Simulation summary

Ba2CoRuO6 [P63mc]
functional: a learned potential, on a structure that the potential relaxed and DFT didn't
mean atomic volume of the structure optimised with a machine-learned potential and not with DFT: 12.88 A^3/atom
energy of formation ΔEf from a machine-learned interatomic potential at the geometry optimized with that potential rather than DFT: -2.060 eV/atom
MLP-predicted formation energy with respect to competing phases for a structure relaxed by the MLP only, without DFT: 13 meV per atom

Sr2FeSbO6 [P2_1/c]
functional: a learned potential, on a structure that the potential relaxed and DFT didn't
mean atomic volume of the structure optimised with a machine-learned potential and not with DFT: 12.23 A^3/atom
energy of formation ΔEf from a machine-learned interatomic potential at the geometry optimized with that potential rather than DFT: -2.473 eV/atom
MLP-predicted formation energy with respect to competing phases for a structure relaxed by the MLP only, without DFT: 26 meV per atom

Li3DyS3 [Pm]
functional: a learned potential, on a structure that the potential relaxed and DFT didn't
mean atomic volume of the structure optimised with a machine-learned potential and not with DFT: 19.12 A^3/atom
energy of formation ΔEf from a machine-learned interatomic potential at the geometry optimized with that potential rather than DFT: -1.836 eV/atom
MLP-predicted formation energy with respect to competing phases for a structure relaxed by the MLP only, without DFT: 45 meV per atom

PrMn3Te2O12 [P2]
functional: a learned potential, on a structure that the potential relaxed and DFT didn't
mean atomic volume of the structure optimised with a machine-learned potential and not with DFT: 12.13 A^3/atom
energy of formation ΔEf from a machine-learned interatomic potential at the geometry optimized with that potential rather than DFT: -1.928 eV/atom
MLP-predicted formation energy with respect to competing phases for a structure relaxed by the MLP only, without DFT: 27 meV per atom

Ni3SiO5 [P-31m]
functional: a learned potential, on a structure that the potential relaxed and DFT didn't
mean atomic volume of the structure optimised with a machine-learned potential and not with DFT: 11.67 A^3/atom
energy of formation ΔEf from a machine-learned interatomic potential at the geometry optimized with that potential rather than DFT: -1.744 eV/atom
MLP-predicted formation energy with respect to competing phases for a structure relaxed by the MLP only, without DFT: 168 meV per atom

Pd2InSn [Fm-3m]
functional: a learned potential, on a structure that the potential relaxed and DFT didn't
mean atomic volume of the structure optimised with a machine-learned potential and not with DFT: 17.30 A^3/atom
energy of formation ΔEf from a machine-learned interatomic potential at the geometry optimized with that potential rather than DFT: -0.549 eV/atom
MLP-predicted formation energy with respect to competing phases for a structure relaxed by the MLP only, without DFT: 68 meV per atom

LiAgPb2F6 [Pc]
functional: a learned potential, on a structure that the potential relaxed and DFT didn't
mean atomic volume of the structure optimised with a machine-learned potential and not with DFT: 15.15 A^3/atom
energy of formation ΔEf from a machine-learned interatomic potential at the geometry optimized with that potential rather than DFT: -2.195 eV/atom
MLP-predicted formation energy with respect to competing phases for a structure relaxed by the MLP only, without DFT: 52 meV per atom

KWOF5 [I4mm]
functional: a learned potential, on a structure that the potential relaxed and DFT didn't
mean atomic volume of the structure optimised with a machine-learned potential and not with DFT: 22.53 A^3/atom
energy of formation ΔEf from a machine-learned interatomic potential at the geometry optimized with that potential rather than DFT: -2.787 eV/atom
MLP-predicted formation energy with respect to competing phases for a structure relaxed by the MLP only, without DFT: 12 meV per atom

CaMgPd3Be [R-3m]
functional: a learned potential, on a structure that the potential relaxed and DFT didn't
mean atomic volume of the structure optimised with a machine-learned potential and not with DFT: 16.02 A^3/atom
energy of formation ΔEf from a machine-learned interatomic potential at the geometry optimized with that potential rather than DFT: -0.583 eV/atom
MLP-predicted formation energy with respect to competing phases for a structure relaxed by the MLP only, without DFT: 104 meV per atom

Pd2CrO6 [Pmn2_1]
functional: a learned potential, on a structure that the potential relaxed and DFT didn't
mean atomic volume of the structure optimised with a machine-learned potential and not with DFT: 10.24 A^3/atom
energy of formation ΔEf from a machine-learned interatomic potential at the geometry optimized with that potential rather than DFT: -0.904 eV/atom
MLP-predicted formation energy with respect to competing phases for a structure relaxed by the MLP only, without DFT: 38 meV per atom

BaZr2F10 [C2/c]
functional: a learned potential, on a structure that the potential relaxed and DFT didn't
mean atomic volume of the structure optimised with a machine-learned potential and not with DFT: 20.80 A^3/atom
energy of formation ΔEf from a machine-learned interatomic potential at the geometry optimized with that potential rather than DFT: -4.009 eV/atom
MLP-predicted formation energy with respect to competing phases for a structure relaxed by the MLP only, without DFT: 65 meV per atom

TbMnMoO6 [P2_1]
functional: a learned potential, on a structure that the potential relaxed and DFT didn't
mean atomic volume of the structure optimised with a machine-learned potential and not with DFT: 12.11 A^3/atom
energy of formation ΔEf from a machine-learned interatomic potential at the geometry optimized with that potential rather than DFT: -2.561 eV/atom
MLP-predicted formation energy with respect to competing phases for a structure relaxed by the MLP only, without DFT: 59 meV per atom

Cs3Mo3S7 [P-6]
functional: a learned potential, on a structure that the potential relaxed and DFT didn't
mean atomic volume of the structure optimised with a machine-learned potential and not with DFT: 26.63 A^3/atom
energy of formation ΔEf from a machine-learned interatomic potential at the geometry optimized with that potential rather than DFT: -0.997 eV/atom
MLP-predicted formation energy with respect to competing phases for a structure relaxed by the MLP only, without DFT: 76 meV per atom

Cd3Sc2Si3O12 [Ia-3d]
functional: a learned potential, on a structure that the potential relaxed and DFT didn't
mean atomic volume of the structure optimised with a machine-learned potential and not with DFT: 11.17 A^3/atom
energy of formation ΔEf from a machine-learned interatomic potential at the geometry optimized with that potential rather than DFT: -2.879 eV/atom
MLP-predicted formation energy with respect to competing phases for a structure relaxed by the MLP only, without DFT: -11 meV per atom

CuFe2TiO6 [P1]
functional: a learned potential, on a structure that the potential relaxed and DFT didn't
mean atomic volume of the structure optimised with a machine-learned potential and not with DFT: 10.05 A^3/atom
energy of formation ΔEf from a machine-learned interatomic potential at the geometry optimized with that potential rather than DFT: -1.961 eV/atom
MLP-predicted formation energy with respect to competing phases for a structure relaxed by the MLP only, without DFT: 48 meV per atom

KFeP [P4/nmm]
functional: a learned potential, on a structure that the potential relaxed and DFT didn't
mean atomic volume of the structure optimised with a machine-learned potential and not with DFT: 24.84 A^3/atom
energy of formation ΔEf from a machine-learned interatomic potential at the geometry optimized with that potential rather than DFT: -0.414 eV/atom
MLP-predicted formation energy with respect to competing phases for a structure relaxed by the MLP only, without DFT: -14 meV per atom

ScNi2Sn [P6_3/mmc]
functional: a learned potential, on a structure that the potential relaxed and DFT didn't
mean atomic volume of the structure optimised with a machine-learned potential and not with DFT: 15.72 A^3/atom
energy of formation ΔEf from a machine-learned interatomic potential at the geometry optimized with that potential rather than DFT: -0.591 eV/atom
MLP-predicted formation energy with respect to competing phases for a structure relaxed by the MLP only, without DFT: 37 meV per atom
measured: ScNi2Sn (Fm-3m): volume 15.10 Å³/atom (diffraction)

LaB2N3 [R3m]
functional: a learned potential, on a structure that the potential relaxed and DFT didn't
mean atomic volume of the structure optimised with a machine-learned potential and not with DFT: 11.61 A^3/atom
energy of formation ΔEf from a machine-learned interatomic potential at the geometry optimized with that potential rather than DFT: -1.198 eV/atom
MLP-predicted formation energy with respect to competing phases for a structure relaxed by the MLP only, without DFT: 237 meV per atom

Li3BO3 [R3c]
functional: a learned potential, on a structure that the potential relaxed and DFT didn't
mean atomic volume of the structure optimised with a machine-learned potential and not with DFT: 8.35 A^3/atom
energy of formation ΔEf from a machine-learned interatomic potential at the geometry optimized with that potential rather than DFT: -2.507 eV/atom
MLP-predicted formation energy with respect to competing phases for a structure relaxed by the MLP only, without DFT: 32 meV per atom
measured: Li3BO3 (P21/c): volume 8.74 Å³/atom (diffraction)

K3NiMoO5 [P2_1]
functional: a learned potential, on a structure that the potential relaxed and DFT didn't
mean atomic volume of the structure optimised with a machine-learned potential and not with DFT: 19.36 A^3/atom
energy of formation ΔEf from a machine-learned interatomic potential at the geometry optimized with that potential rather than DFT: -1.851 eV/atom
MLP-predicted formation energy with respect to competing phases for a structure relaxed by the MLP only, without DFT: 56 meV per atom

LiGdO2 [Cmc2_1]
functional: a learned potential, on a structure that the potential relaxed and DFT didn't
mean atomic volume of the structure optimised with a machine-learned potential and not with DFT: 11.11 A^3/atom
energy of formation ΔEf from a machine-learned interatomic potential at the geometry optimized with that potential rather than DFT: -3.123 eV/atom
MLP-predicted formation energy with respect to competing phases for a structure relaxed by the MLP only, without DFT: 42 meV per atom

BaAlPH2 [Pnma]
functional: a learned potential, on a structure that the potential relaxed and DFT didn't
mean atomic volume of the structure optimised with a machine-learned potential and not with DFT: 22.45 A^3/atom
energy of formation ΔEf from a machine-learned interatomic potential at the geometry optimized with that potential rather than DFT: -0.664 eV/atom
MLP-predicted formation energy with respect to competing phases for a structure relaxed by the MLP only, without DFT: 65 meV per atom

Li3Fe2Ga4 [P-3m1]
functional: a learned potential, on a structure that the potential relaxed and DFT didn't
mean atomic volume of the structure optimised with a machine-learned potential and not with DFT: 13.56 A^3/atom
energy of formation ΔEf from a machine-learned interatomic potential at the geometry optimized with that potential rather than DFT: -0.155 eV/atom
MLP-predicted formation energy with respect to competing phases for a structure relaxed by the MLP only, without DFT: 121 meV per atom

Cu2TaPN4 [I-4]
functional: a learned potential, on a structure that the potential relaxed and DFT didn't
mean atomic volume of the structure optimised with a machine-learned potential and not with DFT: 11.03 A^3/atom
energy of formation ΔEf from a machine-learned interatomic potential at the geometry optimized with that potential rather than DFT: -0.374 eV/atom
MLP-predicted formation energy with respect to competing phases for a structure relaxed by the MLP only, without DFT: 112 meV per atom

La2TiO5 [P2_1/m]
functional: a learned potential, on a structure that the potential relaxed and DFT didn't
mean atomic volume of the structure optimised with a machine-learned potential and not with DFT: 15.24 A^3/atom
energy of formation ΔEf from a machine-learned interatomic potential at the geometry optimized with that potential rather than DFT: -3.664 eV/atom
MLP-predicted formation energy with respect to competing phases for a structure relaxed by the MLP only, without DFT: 36 meV per atom
measured: La2TiO5 (Pnma): volume 15.47 Å³/atom (diffraction)

CsNb3O2N4 [Immm]
functional: a learned potential, on a structure that the potential relaxed and DFT didn't
mean atomic volume of the structure optimised with a machine-learned potential and not with DFT: 15.82 A^3/atom
energy of formation ΔEf from a machine-learned interatomic potential at the geometry optimized with that potential rather than DFT: -1.462 eV/atom
MLP-predicted formation energy with respect to competing phases for a structure relaxed by the MLP only, without DFT: 99 meV per atom

Mn2Fe3VO8 [C2/m]
functional: a learned potential, on a structure that the potential relaxed and DFT didn't
mean atomic volume of the structure optimised with a machine-learned potential and not with DFT: 10.80 A^3/atom
energy of formation ΔEf from a machine-learned interatomic potential at the geometry optimized with that potential rather than DFT: -1.983 eV/atom
MLP-predicted formation energy with respect to competing phases for a structure relaxed by the MLP only, without DFT: 35 meV per atom

NbNiB2 [Pnma]
functional: a learned potential, on a structure that the potential relaxed and DFT didn't
mean atomic volume of the structure optimised with a machine-learned potential and not with DFT: 9.55 A^3/atom
energy of formation ΔEf from a machine-learned interatomic potential at the geometry optimized with that potential rather than DFT: -0.626 eV/atom
MLP-predicted formation energy with respect to competing phases for a structure relaxed by the MLP only, without DFT: 17 meV per atom

Na2Sn2TeO8 [C2/m]
functional: a learned potential, on a structure that the potential relaxed and DFT didn't
mean atomic volume of the structure optimised with a machine-learned potential and not with DFT: 13.54 A^3/atom
energy of formation ΔEf from a machine-learned interatomic potential at the geometry optimized with that potential rather than DFT: -1.729 eV/atom
MLP-predicted formation energy with respect to competing phases for a structure relaxed by the MLP only, without DFT: 93 meV per atom

Li4SbO5 [P-1]
functional: a learned potential, on a structure that the potential relaxed and DFT didn't
mean atomic volume of the structure optimised with a machine-learned potential and not with DFT: 9.42 A^3/atom
energy of formation ΔEf from a machine-learned interatomic potential at the geometry optimized with that potential rather than DFT: -1.977 eV/atom
MLP-predicted formation energy with respect to competing phases for a structure relaxed by the MLP only, without DFT: 54 meV per atom

NH12AlSeO12 [R3]
functional: a learned potential, on a structure that the potential relaxed and DFT didn't
mean atomic volume of the structure optimised with a machine-learned potential and not with DFT: 9.23 A^3/atom
energy of formation ΔEf from a machine-learned interatomic potential at the geometry optimized with that potential rather than DFT: -1.178 eV/atom
MLP-predicted formation energy with respect to competing phases for a structure relaxed by the MLP only, without DFT: 48 meV per atom

MnTi5Sb2O16 [Pmmm]
functional: a learned potential, on a structure that the potential relaxed and DFT didn't
mean atomic volume of the structure optimised with a machine-learned potential and not with DFT: 10.70 A^3/atom
energy of formation ΔEf from a machine-learned interatomic potential at the geometry optimized with that potential rather than DFT: -2.689 eV/atom
MLP-predicted formation energy with respect to competing phases for a structure relaxed by the MLP only, without DFT: 33 meV per atom